First-principles data

At the LAK level, Ta2Be (space group I4/mcm) (on the lattice of Ta2Ni) shows a density of states within about 0.2 eV of the Fermi energy of 0.609 states/eV per atom.

At the MEAM (force field) level, TiNi4Al (space group F-43m) (-2.4% (001) biaxial strain) shows an average volume per atom of 12.0 Å^3/atom.

At the DFT-PBE level, Sc2Ga2P2SbAs (space group Pmm2) shows a density of states within about 0.2 eV of the Fermi energy of 0.137 states/eV per atom.

At the PET-OMat-S (machine-learned potential) level, hcp lanthanum (-0.8% (0001) biaxial strain) shows an average volume per atom of 37.2 Å^3/atom. As measured, unstrained La (Fm-3m) has a volume of 37.30 Å³/atom (diffraction).